Relaxed structures from a DFT study of Au on Si's site in GeSi (F-43m); ordered model

They can include metastable forms, forms that only their symmetry keeps from distorting, and reference structures, such as a clean host or a free molecule. Many lattices were held, and may come from another functional.

A supercell with the defect (1 Au, 32 Ge and 31 Si atoms, charge +1), relaxed in r2SCAN:
64
Lattice="0 11.1066 0 -11.1066 0 0 0 0 11.1066" pbc="T T T"
Ge -5.55 0.003 0.002
Ge -2.78 2.775 0.003
Ge -11.104 5.557 0.003
Ge -8.333 8.327 0.003
Au -9.719 1.389 1.389
Si -4.165 1.389 1.388
Si -6.935 4.172 1.399
Si -1.396 4.172 1.378
Si -9.718 6.942 1.388
Si -4.165 6.942 1.388
Si -6.935 9.712 1.377
Si -1.396 9.711 1.399
Ge -2.78 0.003 2.774
Ge -5.55 2.774 2.774
Ge -0.052 2.829 2.829
Ge -8.333 5.556 2.774
Ge -2.784 5.561 2.786
Ge -11.104 8.327 2.774
Ge -5.547 8.324 2.785
Ge -8.278 11.055 2.829
Si -6.935 1.4 4.172
Si -1.396 1.377 4.173
Si -9.707 4.173 4.173
Si -4.166 4.164 4.164
Si -6.943 6.941 4.164
Si -1.388 6.943 4.164
Si -9.73 9.711 4.172
Si -4.165 9.72 4.164
Ge -11.104 0.003 5.557
Ge -8.333 2.775 5.557
Ge -2.784 2.786 5.56
Ge -5.553 5.554 5.553
Ge -0.009 5.561 5.56
Ge -8.321 8.324 5.56
Ge -2.777 8.33 5.554
Ge -5.547 11.098 5.56
Si -9.718 1.389 6.942
Si -4.165 1.389 6.942
Si -6.943 4.165 6.941
Si -1.387 4.164 6.942
Si -9.718 6.942 6.942
Si -4.165 6.942 6.942
Si -6.942 9.719 6.942
Si -1.388 9.72 6.941
Ge -8.332 0.003 8.326
Ge -11.104 2.774 8.327
Ge -5.546 2.786 8.323
Ge -8.321 5.561 8.323
Ge -2.777 5.554 8.33
Ge -5.553 8.33 8.33
Ge -0.009 8.324 8.323
Ge -2.784 11.098 8.323
Si -6.934 1.377 9.71
Si -1.396 1.4 9.711
Si -9.729 4.172 9.711
Si -4.164 4.164 9.719
Si -6.943 6.943 9.719
Si -1.387 6.941 9.719
Si -9.707 9.711 9.711
Si -4.166 9.719 9.719
Ge -8.278 2.828 11.054
Ge -5.547 5.56 11.098
Ge -2.783 8.324 11.097
Ge -0.052 11.055 11.054

A supercell with the defect (1 Au, 108 Ge and 107 Si atoms, charge +1), relaxed in r2SCAN:
216
Lattice="0 16.6599 0 -16.6599 0 0 0 0 16.6599" pbc="T T T"
Ge -5.559 0.001 0.001
Ge -2.786 2.772 0.004
Ge -5.554 5.553 -0.001
Ge -2.77 8.325 -0.001
Ge -11.107 11.106 -0.001
Ge -5.556 11.104 -0.001
Ge 0.001 11.101 0.001
Ge -13.887 13.874 0.004
Ge -8.334 13.89 -0.001
Ge -2.806 13.854 0.002
Ge -0.07 16.59 0.052
Au -15.201 1.46 1.319
Si -12.453 4.206 1.341
Si -9.718 1.392 1.384
Si -4.171 1.382 1.395
Si -1.361 4.137 1.37
Si -6.943 4.165 1.387
Si -15.267 6.942 1.384
Si -4.157 6.932 1.38
Si -9.695 6.965 1.381
Si -12.495 9.717 1.387
Si -6.938 9.722 1.383
Si -1.39 9.715 1.391
Si -15.278 12.489 1.394
Si -9.728 12.503 1.38
Si -4.181 12.479 1.399
Si -1.433 15.228 1.423
Si -12.522 15.299 1.37
Si -6.945 15.27 1.391
Ge -11.119 2.786 2.75
Ge -13.874 5.54 2.75
Ge -8.331 0.004 2.772
Ge -0.072 2.722 2.85
Ge -5.559 2.775 2.776
Ge -2.765 5.539 2.783
Ge -8.333 5.554 2.77
Ge -16.656 8.328 2.772
Ge -11.105 8.326 2.77
Ge -5.552 8.324 2.779
Ge -13.885 11.101 2.776
Ge -8.336 11.108 2.779
Ge -2.783 11.095 2.78
Ge -11.121 13.895 2.783
Ge -5.565 13.876 2.78
Ge -0.016 13.853 2.793
Ge -13.937 16.589 2.849
Ge -2.807 16.643 2.793
Si -12.522 1.407 4.139
Si -15.253 4.138 4.138
Si -6.945 1.386 4.167
Si -1.435 1.353 4.212
Si -9.726 4.163 4.156
Si -4.165 4.156 4.164
Si -12.497 6.934 4.156
Si -6.944 6.937 4.161
Si -1.382 6.937 4.159
Si -15.274 9.715 4.166
Si -9.723 9.716 4.161
Si -4.169 9.71 4.167
Si -12.504 12.495 4.164
Si -6.95 12.491 4.167
Si -1.403 12.474 4.18
Si -15.307 15.226 4.211
Si -9.722 15.278 4.159
Si -4.186 15.257 4.18
Ge -8.334 2.778 5.546
Ge -0.006 5.539 5.542
Ge -11.109 5.551 5.547
Ge -13.882 8.325 5.546
Ge -11.121 16.654 5.542
Ge -13.888 2.772 5.564
Ge -2.807 2.775 5.584
Ge -5.554 5.553 5.552
Ge -8.331 8.329 5.55
Ge -2.778 8.323 5.555
Ge -11.107 11.106 5.552
Ge -5.556 11.103 5.555
Ge -0.003 11.095 5.56
Ge -13.885 13.854 5.583
Ge -8.337 13.882 5.555
Ge -2.784 13.876 5.56
Ge -0.017 16.643 5.584
Ge -5.564 16.657 5.56
Si -15.278 1.382 6.948
Si -9.727 1.397 6.934
Si -12.493 4.167 6.943
Si -6.942 4.163 6.938
Si -1.388 4.156 6.942
Si -15.263 6.932 6.934
Si -9.719 6.941 6.936
Si -4.164 6.937 6.941
Si -12.497 9.718 6.938
Si -6.944 9.716 6.941
Si -1.39 9.71 6.945
Si -9.723 12.496 6.941
Si -4.171 12.489 6.947
Si -12.504 15.272 6.942
Si -6.95 15.269 6.945
Si -4.182 1.377 6.959
Si -15.282 12.478 6.958
Si -1.403 15.256 6.963
Ge -13.885 0.001 8.336
Ge -11.107 2.778 8.331
Ge -5.556 2.778 8.333
Ge 0.001 2.775 8.336
Ge -13.882 5.553 8.331
Ge -8.328 5.555 8.324
Ge -2.775 5.553 8.331
Ge -11.105 8.332 8.324
Ge -5.553 8.329 8.329
Ge -0.002 8.324 8.329
Ge -13.882 11.104 8.332
Ge -8.33 11.107 8.329
Ge -2.778 11.103 8.333
Ge -11.107 13.885 8.331
Ge -5.556 13.882 8.333
Ge -0.003 13.876 8.341
Ge -8.336 16.658 8.329
Ge -2.784 16.657 8.341
Si -12.495 1.39 9.72
Si -6.938 1.394 9.715
Si -1.39 1.386 9.721
Si -15.27 4.165 9.72
Si -9.712 4.169 9.712
Si -4.162 4.163 9.719
Si -12.491 6.947 9.712
Si -6.94 6.942 9.716
Si -1.385 6.937 9.721
Si -15.266 9.722 9.714
Si -9.718 9.72 9.716
Si -4.164 9.716 9.72
Si -12.497 12.498 9.718
Si -6.944 12.496 9.72
Si -1.39 12.491 9.727
Si -15.274 15.27 9.721
Si -9.723 15.275 9.72
Si -4.169 15.269 9.727
Ge -16.656 0.004 11.108
Ge -11.105 0.006 11.11
Ge -13.877 2.783 11.108
Ge -8.315 2.782 11.092
Ge -2.77 2.778 11.111
Ge -16.654 5.555 11.11
Ge -11.099 5.561 11.095
Ge -5.547 5.555 11.104
Ge -13.878 8.345 11.092
Ge -8.327 8.333 11.104
Ge -2.774 8.33 11.107
Ge -11.105 11.113 11.104
Ge -5.553 11.107 11.107
Ge -0.002 11.108 11.113
Ge -13.882 13.89 11.111
Ge -8.33 13.886 11.107
Ge -2.778 13.882 11.113
Ge -5.552 16.658 11.113
Si -15.267 1.393 12.494
Si -9.694 1.396 12.471
Si -4.158 1.397 12.504
Si -12.483 4.177 12.483
Si -6.936 4.169 12.489
Si -1.38 4.163 12.502
Si -9.714 6.946 12.491
Si -4.159 6.941 12.495
Si -15.264 6.965 12.471
Si -12.491 9.724 12.489
Si -6.94 9.72 12.495
Si -1.385 9.716 12.5
Si -15.263 12.502 12.504
Si -9.718 12.5 12.495
Si -4.164 12.496 12.5
Si -12.497 15.28 12.502
Si -6.944 15.275 12.5
Si -1.382 15.278 12.499
Ge -11.066 2.791 13.842
Ge -13.869 5.594 13.842
Ge -13.873 0.026 13.895
Ge -8.333 0.006 13.882
Ge -16.633 2.786 13.895
Ge -5.554 2.778 13.884
Ge -8.318 5.561 13.876
Ge -2.771 5.551 13.885
Ge -16.653 8.326 13.882
Ge -11.099 8.342 13.876
Ge -5.547 8.332 13.881
Ge -13.882 11.106 13.884
Ge -8.328 11.113 13.881
Ge -2.775 11.106 13.884
Ge -11.109 13.889 13.885
Ge -5.554 13.885 13.884
Ge -0.006 13.895 13.898
Ge -2.765 16.654 13.897
Si -12.451 1.436 15.228
Si -15.224 4.207 15.228
Si -6.943 1.39 15.272
Si -1.361 1.408 15.298
Si -9.707 4.177 15.259
Si -4.166 4.167 15.269
Si -6.935 6.947 15.268
Si -1.379 6.934 15.274
Si -12.483 6.953 15.259
Si -15.27 9.716 15.272
Si -9.712 9.724 15.268
Si -4.162 9.718 15.274
Si -12.493 12.494 15.269
Si -6.942 12.498 15.274
Si -1.387 12.495 15.281
Si -15.252 15.299 15.298
Si -9.726 15.28 15.274
Si -4.165 15.273 15.281
Ge -13.803 2.856 16.577
Ge -11.067 5.593 16.646
Ge -11.119 0.027 16.65
Ge -8.331 2.783 16.653
Ge -16.633 5.541 16.651
Ge -13.877 8.329 16.654
Ge -8.315 8.345 16.654

A supercell with the defect (1 Au, 32 Ge and 31 Si atoms, charge +1), relaxed in HSE06 with r2SCAN's correction to the forces for the k-mesh:
64
Lattice="0 11.0927 0 -11.0927 0 0 0 0 11.0927" pbc="T T T"
Ge -5.54 0.003 0.001
Ge -2.778 2.772 0.001
Ge -11.09 5.553 0.001
Ge -8.321 8.315 0.001
Au -9.707 1.386 1.387
Si -4.161 1.386 1.387
Si -6.924 4.168 1.403
Si -1.397 4.168 1.372
Si -9.707 6.932 1.387
Si -4.161 6.932 1.387
Si -6.924 9.696 1.372
Si -1.397 9.696 1.403
Ge -2.778 0.003 2.77
Ge -5.54 2.772 2.77
Ge -0.061 2.836 2.835
Ge -8.321 5.553 2.77
Ge -2.779 5.554 2.782
Ge -11.09 8.315 2.77
Ge -5.539 8.313 2.782
Ge -8.257 11.031 2.835
Si -6.924 1.401 4.17
Si -1.397 1.371 4.17
Si -9.692 4.168 4.17
Si -4.161 4.159 4.16
Si -6.934 6.931 4.16
Si -1.387 6.933 4.16
Si -9.722 9.696 4.17
Si -4.16 9.706 4.16
Ge -5.545 5.548 5.546
Ge -2.773 8.32 5.546
Ge -11.09 0.003 5.551
Ge -8.321 2.772 5.551
Ge -2.779 2.784 5.552
Ge -0.009 5.554 5.552
Ge -8.309 8.313 5.552
Ge -5.539 11.083 5.552
Si -9.707 1.386 6.934
Si -4.161 1.386 6.934
Si -6.934 4.159 6.933
Si -1.387 4.159 6.935
Si -9.707 6.932 6.934
Si -4.161 6.932 6.934
Si -6.934 9.706 6.935
Si -1.387 9.706 6.933
Ge -8.321 0.003 8.313
Ge -11.09 2.772 8.313
Ge -5.539 2.784 8.312
Ge -2.773 5.548 8.318
Ge -8.309 5.554 8.312
Ge -5.545 8.32 8.318
Ge -0.009 8.313 8.312
Ge -2.779 11.083 8.312
Si -6.924 1.371 9.697
Si -1.397 1.401 9.697
Si -9.722 4.168 9.697
Si -4.16 4.159 9.707
Si -6.934 6.933 9.707
Si -1.387 6.931 9.707
Si -9.692 9.696 9.697
Si -4.161 9.706 9.707
Ge -8.257 2.836 11.03
Ge -0.061 11.031 11.03
Ge -5.539 5.554 11.082
Ge -2.779 8.313 11.082

A supercell with the defect (1 Au, 32 Ge and 31 Si atoms, charge +1), relaxed in PBEsol with r2SCAN's correction to the forces for the k-mesh:
64
Lattice="0 11.1205 0 -11.1205 0 0 0 0 11.1205" pbc="T T T"
Ge -5.557 0.003 0.002
Ge -2.782 2.778 0.002
Ge -11.117 5.563 0.002
Ge -8.343 8.339 0.002
Au -9.731 1.389 1.391
Si -4.171 1.389 1.391
Si -6.944 4.176 1.401
Si -1.397 4.176 1.381
Si -9.731 6.95 1.391
Si -4.171 6.95 1.391
Si -6.944 9.723 1.381
Si -1.397 9.723 1.401
Ge -2.782 0.003 2.777
Ge -5.557 2.778 2.777
Ge -0.043 2.824 2.823
Ge -8.343 5.563 2.777
Ge -2.786 5.567 2.788
Ge -11.117 8.339 2.777
Ge -5.553 8.335 2.788
Ge -8.296 11.078 2.823
Si -6.944 1.399 4.177
Si -1.397 1.38 4.177
Si -9.721 4.176 4.177
Si -4.171 4.168 4.169
Si -6.952 6.949 4.169
Si -1.389 6.95 4.169
Si -9.741 9.723 4.177
Si -4.17 9.731 4.169
Ge -11.117 0.003 5.562
Ge -8.343 2.778 5.562
Ge -2.786 2.789 5.566
Ge -5.56 5.561 5.56
Ge -0.008 5.567 5.566
Ge -8.331 8.335 5.566
Ge -2.78 8.341 5.56
Ge -5.553 11.113 5.566
Si -9.731 1.389 6.951
Si -4.171 1.389 6.951
Si -6.952 4.168 6.95
Si -1.389 4.168 6.952
Si -9.731 6.95 6.951
Si -4.171 6.95 6.951
Si -6.952 9.731 6.952
Si -1.389 9.731 6.95
Ge -8.343 0.003 8.337
Ge -11.117 2.778 8.337
Ge -5.553 2.789 8.333
Ge -8.331 5.567 8.333
Ge -2.78 5.561 8.34
Ge -5.56 8.341 8.34
Ge -0.008 8.335 8.333
Ge -2.786 11.113 8.333
Si -6.944 1.38 9.725
Si -1.397 1.399 9.725
Si -9.741 4.176 9.725
Si -4.17 4.168 9.732
Si -1.389 6.949 9.732
Si -6.952 6.95 9.732
Si -9.721 9.723 9.725
Si -4.171 9.731 9.732
Ge -8.296 2.824 11.077
Ge -5.553 5.567 11.111
Ge -2.786 8.335 11.111
Ge -0.043 11.078 11.077
